Simulation summary

r2SCAN meta-GGA gives ZrRh4Ga3 (No. 166) a cell parameter a of 4.359 Å, a c-axis lattice parameter of 21.25 Å, a calculated density of 10.14 g/cm³, a nearest-neighbor distance averaged over all atoms of 2.585 Å, a shortest Zr nearest-neighbour distance of 2.723 Å and a longest Zr bond length in the first coordination shell of 3.063 Å.

rev-vdW-DF2 gives V2Nb2S5Se3 (No. 6) (ferromagnetic (001) planes stacked antiferromagnetically) a cell parameter a of 5.767 Å, a b-axis lattice constant of 3.320 Å, a c-axis lattice parameter of 11.95 Å, a calculated density of 4.974 g/cm³ and a nearest-neighbor distance averaged over all atoms of 2.424 Å.

r2SCAN meta-GGA gives PtAg3Cu4 (No. 25) (+1% biaxial strain parallel to (100)) a cell parameter a of 3.795 Å, a b-axis lattice constant of 4.013 Å, a c-axis lattice parameter of 7.498 Å, a calculated density of 11.24 g/cm³, a nearest-neighbor distance averaged over all atoms of 2.622 Å and a shortest Pt nearest-neighbour distance of 2.604 Å.

r2SCAN meta-GGA predicts that Zr2Ta2NbCo (C2/m) has a cell parameter a of 8.931 Å, a b-axis lattice constant of 5.579 Å, a c-axis lattice parameter of 5.272 Å, a calculated density of 10.35 g/cm³, a nearest-neighbor distance averaged over all atoms of 2.774 Å and a conventional unit-cell parameter β of 121.7 degrees.

r2SCAN+D3(BJ) gives NbSe2 (No. 194) (-2% biaxial strain parallel to (0001)) a cell parameter a of 3.400 Å, a c-axis lattice parameter of 25.18 Å, a calculated density of 6.610 g/cm³, a nearest-neighbor distance averaged over all atoms of 2.583 Å, a shortest Se nearest-neighbour distance of 2.582 Å and a longest Se bond length in the first coordination shell of 2.585 Å. In experiments on unstrained NbSe2 (2H, P63/mmc), the density is 6.3 g/cm³. In experiments on unstrained NbSe2 (4H, P63/mmc), a = 3.44, c = 25.24 Å (phase reported at Nb excess x 0.05-0.17).

DFT (PBEsol) predicts that SrVMnP2 (No. 119) (remark: doubtful) has a cell parameter a of 3.759 Å, a c-axis lattice parameter of 12.29 Å, a calculated density of 4.885 g/cm³ and a nearest-neighbor distance averaged over all atoms of 2.495 Å.

HSE06+D3 predicts that C8H4N2 (No. 14) (pressure: 1 GPa) has a cell parameter a of 3.769 Å, a b-axis lattice constant of 6.962 Å, a c-axis lattice parameter of 11.51 Å, a calculated density of 1.433 g/cm³, a nearest-neighbor distance averaged over all atoms of 1.146 Å and a shortest H nearest-neighbour distance of 1.079 Å. When C8H4N2 (P21/c) is measured, a = 3.868, b = 7.08, c = 12.127 Å (single crystal, 293 K, single-crystal diffraction, on the paper's own axes).

HSE06 hybrid DFT predicts that Al3GaBP5 (No. 8) ([001] axis strained uniaxially by +2%) has a cell parameter a of 19.40 Å, a b-axis lattice constant of 3.686 Å, a c-axis lattice parameter of 5.414 Å, a calculated density of 2.825 g/cm³, a nearest-neighbor distance averaged over all atoms of 2.217 Å and a shortest B nearest-neighbour distance of 1.992 Å.

r2SCAN+D3(BJ) gives InGaS3 (No. 36) (-1.2% biaxial strain parallel to (010)) a cell parameter a of 3.717 Å, a b-axis lattice constant of 19.39 Å, a c-axis lattice parameter of 6.079 Å, a calculated density of 4.254 g/cm³, a nearest-neighbor distance averaged over all atoms of 2.318 Å and a shortest S nearest-neighbour distance of 2.219 Å. When InGaS3 (Cmc21) is measured, a = 3.811, b = 19.06, c = 6.194 Å (on the paper's own axes).

r2SCAN meta-GGA gives NiPt (No. 38) ([001] axis strained uniaxially by +0.5%) a cell parameter a of 4.317 Å, a b-axis lattice constant of 7.941 Å, a c-axis lattice parameter of 4.663 Å, a calculated density of 15.82 g/cm³, a nearest-neighbor distance averaged over all atoms of 2.579 Å and a shortest Pt nearest-neighbour distance of 2.558 Å.

r2SCAN meta-GGA gives HfZrPt2Pd4 (No. 123) (+0.8% biaxial strain parallel to (110)) a cell parameter a of 5.625 Å, a c-axis lattice parameter of 4.070 Å, a calculated density of 14.00 g/cm³, a nearest-neighbor distance averaged over all atoms of 2.807 Å, a shortest Pt nearest-neighbour distance of 2.813 Å and a longest Pt bond length in the first coordination shell of 2.857 Å.

r2SCAN meta-GGA predicts that SrMg2Ir4Si4 (No. 121) (pressure: 7.5 GPa) has a cell parameter a of 6.865 Å, a c-axis lattice parameter of 7.987 Å, a calculated density of 8.977 g/cm³, a nearest-neighbor distance averaged over all atoms of 2.421 Å, a shortest Mg nearest-neighbour distance of 2.775 Å and a longest Mg bond length in the first coordination shell of 2.888 Å.

r2SCAN meta-GGA predicts that SrRuO3 (I4/mcm) (at 1.5 GPa) has a cell parameter a of 5.507 Å, a c-axis lattice parameter of 7.975 Å, a calculated density of 6.500 g/cm³, a nearest-neighbor distance averaged over all atoms of 2.097 Å, a shortest Sr nearest-neighbour distance of 2.555 Å and a longest Sr bond length in the first coordination shell of 3.040 Å. Measurements on SrRuO3 (orthorhombic, Pnma) at ambient pressure find a density of 6.484 g/cm³.

r2SCAN meta-GGA predicts that AlGa3AsSb3 (P3m1) (-1% biaxial strain in the (0001) plane) has a cell parameter a of 4.212 Å, a c-axis lattice parameter of 14.10 Å, a calculated density of 5.184 g/cm³, a nearest-neighbor distance averaged over all atoms of 2.570 Å, a shortest Sb nearest-neighbour distance of 2.610 Å and a longest Sb bond length in the first coordination shell of 2.675 Å.

rVV10 predicts that TaSn2S4Se2 (No. 12) has a cell parameter a of 13.57 Å, a b-axis lattice constant of 3.667 Å, a c-axis lattice parameter of 8.920 Å, a calculated density of 5.374 g/cm³, a nearest-neighbor distance averaged over all atoms of 2.577 Å and a conventional unit-cell parameter β of 101.1 degrees.

DFT (PBEsol) predicts that MoPd2Ag (No. 123) (pressure: 16 GPa) has a cell parameter a of 3.939 Å, a c-axis lattice parameter of 3.702 Å, a calculated density of 12.04 g/cm³, a nearest-neighbor distance averaged over all atoms of 2.703 Å and a Mo-site bond length averaged over the 12 nearest neighbours of 2.730 Å.